formula; space group; case; observed; method; remark; result
monoclinic NaBiCl4 (sodium tetrachlorobismuthate); C2/m; freestanding sheet, 1-layer; -; r2SCAN; doubtful: it includes the strain energy of another functional's geometry; formation energy from the elements -1.4 eV/atom
MoS2 (molybdenum disulfide); -; substitutional chlorine on the sulfur site (Cl_S) in a sheet, 1 out of 24; -; PBEsol; -; "theoretical largest eigenvalue gap in the neighborhood of the Fermi level 1.656 eV; theoretical highest occupied to lowest unoccupied eigenvalue gap 0.000 eV"
trigonal gallium aluminum arsenide Ga5AlAs6; P3m1; substitutional indium on the gallium site (In_Ga) (site 3 of 5), 1 out of 20; -; PBEsol; -; energy of substitution 0.4 eV
HfWO4; Cmmm; (010) surface, 6.9 Å film; -; PBEsol; -; work function 3.9 eV
B2 BeCo(110) slab; -; 14.5-Å-thick slab; -; LDA (VWN); -; net magnetization 0.2 μB per atom
monoclinic tantalum tungsten sulfide TaWS4; Cm; freestanding sheet, 1-layer; -; PET-OMat-S (machine-learned potential); doubtful: it includes the strain energy of another functional's geometry; formation energy from the elements -0.9 eV/atom
α-GeSe; Pnma; -; band gap = 1.0 eV (single crystal, optical absorption); r2SCAN; -; theoretical E_g 0.8 eV
trigonal Si3CGe2; P3m1; neutral silicon antisite on the carbon site (Si_C), 24-atom simulation cell, with respect to the elemental phases; -; PBE; doubtful: it includes the strain energy of another functional's geometry; defect formation energy -1.7 eV
trigonal ordered W0.5Mo0.5S2; P-3m1; neutral sulfur vacancy defect (Vac_S) (site 3 of 4), 36-atom simulation cell, with respect to the elemental phases; -; r²SCAN+rVV10; doubtful: it includes the strain energy of another functional's geometry; defect formation energy 3.4 eV
trigonal Sn3SiGe3C; P3m1; -; -; PBEsol; -; theoretical E_g 0.0 eV
monoclinic yttrium scandium aluminum nitride YSc2Al3N6; Cm; -; -; PBE; -; CBM effective mass 0.52 m₀
epsilon-Ag3Sn(100) slab; -; 4.8-Å-thick slab; -; r2SCAN; doubtful: it includes the strain energy of another functional's geometry; specific surface energy 0.7 J m-2
cubic cadmium sulfide(110) slab; F-43m; 14.4-Å-thick slab; bulk CdS (sphalerite, F-43m): band gap = 2.42 eV (298 K); r2SCAN; -; theoretical E_g^dir 1.864 eV
orthorhombic ordered Zr0.5Ti0.5Si; Pmn21; neutral titanium vacancy defect (Vac_Ti), simulation box of 32 atoms; -; LDA; -; electronic DOS in a window of about ±0.4 eV centered on the Fermi energy 0.455 states/eV per atom
tetragonal MoAs (molybdenum monoarsenide); I41md; substitutional phosphorus on the arsenic site (P_As), 25% P-doped, under +0.5% (001) epitaxial strain; -; WC; -; electronic DOS in a window of about ±0.4 eV centered on the Fermi energy 0.646 states/eV per atom
beta-antimony tetroxide(001) slab; -; 9.1-Å-thick slab; -; r2SCAN; -; work function 5.4 eV